DFT results

| Compound | Symmetry | Case | lab value | Theory | Remark | Result |
|---|---|---|---|---|---|---|
| cadmium diarsenide | I4122 | Hf dopant on a Cd site, site fraction 1/8 | undoped CdAs2 (I4122): band gap 1.0 eV (approximate value, crystalline) | r²SCAN | - | computed maximum gap around the Fermi energy 0.224 eV; computed energy of the lowest unoccupied state relative to the highest occupied state 0.000 eV |
| Zn2GeO4 | R-3 | - | static permittivity 7.02 (polycrystal, infrared dispersion analysis) | PBEsol | - | low-frequency dielectric constant 9 |
| LiGeBiTe3 | P3m1 | Sb dopant on a Bi site, site fraction 1/4 | - | HSE06 | doubtful: it includes the strain energy of another functional's geometry | ΔE_sub 0.4 eV |
| chalcopyrite cadmium silicon phosphide | - | Sb dopant on a Si site, site fraction 1/8 | - | PBEsol | - | ΔE_sub 2.1 eV |
| SnGe11 | Pm | - | - | PBEsol | - | density of states within about 0.4 eV of the Fermi energy 0.073 states/eV per atom |
| Sc2AlSi2 | P4/mbm | (100) surface, 16.4 Å film | - | BLYP | - | work function Φ 2.8 eV |
| NbCoGe2 | P4/nmm | (100) face, 3.7 Å thick film | - | PET-OMat-S (machine-learned potential) | - | surface energy per unit area 1.4 J m⁻² |
| Al2BAs3 | I-4m2 | (100) face, 3.8 Å thick film | - | N12-SX | - | ionization potential (IP) 5.4 eV |
| Lu5ScIn2O | I4mm | - | - | MACE-MPA-0 (machine-learned potential) | - | bulk modulus B 61 GPa |
| Mo2TiGe6 | C222 | As dopant on a Ge site (next to 5 Ge, 2 Mo and 3 Ti), site fraction 1/24 | - | optB86b-vdW | - | density of states within about 0.4 eV of the Fermi energy 0.420 states/eV per atom |
| CuBa2Ge2O7 | P-421m | P dopant on an O site (next to 2 Ge), site fraction 1/28 | - | HSE06 | - | computed energy of the lowest unoccupied state relative to the highest occupied state 2.124 eV; net μ_spin per cell 5 μ_B; maximum spin magnetic moment on a single atom 0.757 μ_B |
| CsCl-type AlIr | - | Pb dopant on an Al site, x_Pb = 12.5% | - | WC | - | density of states within about 0.4 eV of the Fermi energy 0.563 states/eV per atom |
| ordered Ta0.125Nb0.875 | I4/mmm | (100) face, 11.6 Å thick film | - | r²SCAN+SOC | - | work function Φ 4.6 eV |
| ordered Mg0.5Zn0.5La | Fm-3m | (110) face, 10.7 Å thick film | - | r²SCAN+D3(BJ)-ATM | - | density of states within about 0.2 eV of the Fermi energy 0.970 states/eV per atom |
| potassium niobate | R-3 | - | - | PBEsol | - | G_VRH 34.23 GPa; VRH Young's modulus 89.54 GPa; elastic stiffness constant C11 184.7 GPa; elastic stiffness constant C12 95.13 GPa; elastic stiffness constant C13 33.69 GPa; elastic stiffness constant C33 85.58 GPa |
| Zr5Sb3Se | P63/mcm | - | - | HSE06 | - | density of states within about 0.4 eV of the Fermi energy 0.469 states/eV per atom |